Calculated properties

With PBEsol, we obtain for the (001) surface of karrooite (magnesium dititanate) (space group #63) (15.2 Å thick) an ionization potential of 6.17 eV.

Calculations on 3C-silicon carbide(110) surface (space group #216) (H-passivated thin film, t = 13.9 Å) with HSE06@PBE yield an ionization potential of 5.68 eV.

Calculations on the (110) surface of LiF (space group Fm-3m) (21.3 Å film) with PBE yield an ionization potential of 7.15 eV. When LiF (Fm-3m) is measured, the ionisation energy is 12.3 eV (approximate; called work function, vacuum level to valence band top).

With PBEsol, we obtain for the (100) surface of Cs2NF (space group Imm2) (7.4 Å film) an ionization potential of 4.10 eV.

With r2SCAN, we obtain for a nanosheet of rhombohedral molybdenum disulfide (3 monolayers) (remark: doubtful) an ionization potential of 5.50 eV. Experimentally, MoS2 (2H monolayer, P63/mmc) has an ionisation energy of 6.02 eV (monolayer, UPS).

Calculations on a nanosheet of Hf2SnS6 (space group #12) (2 monolayers) with r2SCAN+D3(BJ) yield an ionization potential of 6.89 eV.

Calculations on a nanosheet of carbon (C) (space group #166) (2 monolayers) with LDA yield an ionization potential of 4.65 eV. Measurements on C (graphene, P6/mmm) find an ionisation energy of 4.6 eV (monolayer).

Calculations on BiSbSe3(100) surface (space group #62) (17.4 Å thick) with PBE yield an ionization potential of 5.32 eV.